Formula, Symmetry, System, Method, Remark, Result, measured
TiNb3Ru4, P4/mmm, "biaxial ε∥ = -2.4%, (001) plane", r²SCAN, -, electronic density of states near the Fermi level (within about 0.2 eV) 1.043 states/eV per atom, -
Al3BN2As2, Pmm2, -, PBE, -, crystallographic density Dx 3.878 g/cm³; mean distance to the closest neighbouring atom 2.059 Å; unit-cell parameter a 3.433 Å; cell parameter along the b axis 3.445 Å; c-axis lattice parameter 9.762 Å; average of the 4 shortest interatomic distances from the N site 1.948 Å, -
ZrTiSi4, F222, "biaxial ε∥ = +1.6%, (001) plane", PBEsol, -, electronic density of states near the Fermi level (within about 0.2 eV) 0.370 states/eV per atom, -
CrHfCN, Pm, using the CrTiCN cell parameters, PBE, -, electronic density of states near the Fermi level (within about 0.4 eV) 0.237 states/eV per atom; maximum local spin moment 1.771 μ_B, -
Hf5Ga3, P6_3/mcm, "biaxial ε∥ = +2.4%, (0001) plane", r²SCAN, -, unit-cell parameter a 8.134 Å; c-axis lattice parameter 5.593 Å; crystallographic density Dx 11.42 g/cm³; mean distance to the closest neighbouring atom 2.781 Å; shortest Ga nearest-neighbour distance 2.775 Å; maximum distance from Ga to its first-shell neighbors 3.319 Å, "unstrained Hf5Ga3 (P63/mcm): a = 7.96, c = 5.678 Å (powder X-ray diffraction)"
Cs5LiS6, Amm2, -, SevenNet-0+D3(BJ) (machine-learned potential), doubtful: it relaxed to a cell whose proportions differ from the given one's by over 8%, atomic volume 34.7 Å³/atom, -
Sc2Al3BN6, P3m1, -, MACE-MPA-0 (machine-learned potential), -, lowest ω_opt(Γ) (< 0 if imaginary) -57.86 cm⁻¹, -
CoPdPAs, Pmm2, -, WC, doubtful: it includes the strain energy of another functional's geometry, ΔEf -0.31 eV/atom, -
LaRhGe3, I4mm, "biaxial ε∥ = +1.2%, (110) plane", MACE-MPA-0 (machine-learned potential), -, atomic volume 20.5 Å³/atom, -
rock-salt aluminum nitride, -, -, PBE, -, GH 220.3 GPa; E_VRH 509.5 GPa; energy difference ΔE with respect to the wurtzite phase 160.0 meV/atom; Poisson's ratio (Hill) 0.156; longitudinal sound velocity vl (polycrystalline) 11.55 km/s, "AlN (P63mc): shear modulus = 127 GPa (ceramic), Young's modulus = 310 GPa (ceramic, 99.8% purity), Poisson's ratio = 0.25 (ceramic, hot-pressed); AlN (wurtzite, P63mc): longitudinal speed of sound = 10127 m/s, or 10.127 km/s"
Hf2NbTi2C5, R3m, "biaxial ε∥ = -1.5%, (0001) plane", PBE, -, atomic volume 11.1 Å³/atom, -
L12 Pt3Ga, Pm-3m, -, PET-MAD-S 1.6 (machine-learned potential), -, atomic volume 14.9 Å³/atom, Pt3Ga (P4/mbm): volume = 14.76 Å³/atom (diffraction)
titanium(II) sulfide, F-43m, -, PW91, doubtful: it includes the strain energy of another functional's geometry, E − E(R-3m) 374.4 meV/atom, -
AsTe, Fm-3m, "biaxial ε∥ = +1%, (001) plane", PBEsol, without LO-TO splitting, highest phonon wavenumber at q = 0 (without LO–TO splitting) 149 cm⁻¹, -
zinc germanium nitride, P-6m2, -, PBE+D3(BJ), -, atomic volume 12.7 Å³/atom, ZnGeN2 (Pna21): volume = 11.40 Å³/atom (diffraction)
RuRhCo2, P4/mmm, -, PET-OMat-S (machine-learned potential), -, GH 120.6 GPa; E_VRH 293.3 GPa; elastic tensor component C11 268.2 GPa; elastic tensor component C12 90.37 GPa; elastic tensor component C13 139.6 GPa; elastic tensor component C33 282.4 GPa, -
SnMoN2Br2, P-6m2, -, MACE-MPA-0 (machine-learned potential), -, atomic volume 22.4 Å³/atom, -
CsK3Cl4, R-3m, -2.4% strain applied along the [11-20] axis, PBE, -, atomic volume 34.8 Å³/atom, -
TaNbSe8, P422, -, PBEsol, -, ΔEf -0.57 eV/atom, -
HfTiSi2, P2_1/m, -0.8% strain applied along the [100] axis, PBE, -, atomic volume 16.0 Å³/atom, -
Ta3V7Si6, P-62m, using the Ta3V7Ge6 cell parameters, PBEsol, -, mean distance to the closest neighbouring atom 2.523 Å; average of the 11 shortest interatomic distances from the Si site 2.656 Å, -
Cs2PtAuO6, Fm-3m, at a pressure of 5 GPa, PBE, -, unit-cell parameter a 8.342 Å; crystallographic density Dx 8.625 g/cm³; mean distance to the closest neighbouring atom 2.191 Å; shortest Pt nearest-neighbour distance 1.972 Å; maximum distance from Pt to its first-shell neighbors 1.972 Å; ΔV/V0 -6.033 %, -
Ba2ZrTiO6, P4/mmm, -1% strain applied along the [001] axis, r²SCAN, -, unit-cell parameter a 5.798 Å; c-axis lattice parameter 4.086 Å; crystallographic density Dx 6.163 g/cm³; mean distance to the closest neighbouring atom 2.184 Å; shortest Ba nearest-neighbour distance 2.895 Å; maximum distance from Ba to its first-shell neighbors 2.899 Å, -
Ti3VO8, P-4m2, -, RPBE, -, atomic volume 11.8 Å³/atom, -
PbMg3S4, R3m, at a pressure of 4 GPa, PBE, -, CBM effective mass 0.77 mₑ, -
lithium indium sulfide, Pna2_1, -, PBE, -, unit-cell parameter a 6.989 Å; cell parameter along the b axis 8.154 Å; c-axis lattice parameter 6.579 Å; crystallographic density Dx 3.293 g/cm³; mean distance to the closest neighbouring atom 2.466 Å; shortest S nearest-neighbour distance 2.454 Å, "a = 6.874, b = 8.033, c = 6.462 Å (orthorhombic wurtzite-type (beta-NaFeO2 type), Pna21 setting, X-ray diffraction, on the paper's own axes), density = 3.44 g/cm³ (single crystal, annealed, rose-coloured)"
BAl2N3, P3m1, -, PBEsol, -, unit-cell parameter a 2.940 Å; c-axis lattice parameter 7.202 Å; crystallographic density Dx 3.291 g/cm³; mean distance to the closest neighbouring atom 1.722 Å; shortest N nearest-neighbour distance 1.520 Å; maximum distance from N to its first-shell neighbors 1.885 Å, -
YPbPSe, P4/mmm, -, MACE-MPA-0 (machine-learned potential), -, ΔEf -0.96 eV/atom, -
HfW3O8, Immm, -, LDA, -, electronic density of states near the Fermi level (within about 0.4 eV) 0.373 states/eV per atom, -
Sr2TiPbO6, P4/mmm, -, PBE, -, GH 75.70 GPa; E_VRH 190.9 GPa; elastic tensor component C11 253.1 GPa; elastic tensor component C12 76.05 GPa; elastic tensor component C13 72.16 GPa; elastic tensor component C33 251.3 GPa, -
HfGe2SiO8, Cmmm, -, PBEsol, -, ΔEf -2.42 eV/atom, -
Si5Sn, R32, -, PBE, -, ΔEf 0.53 eV/atom, -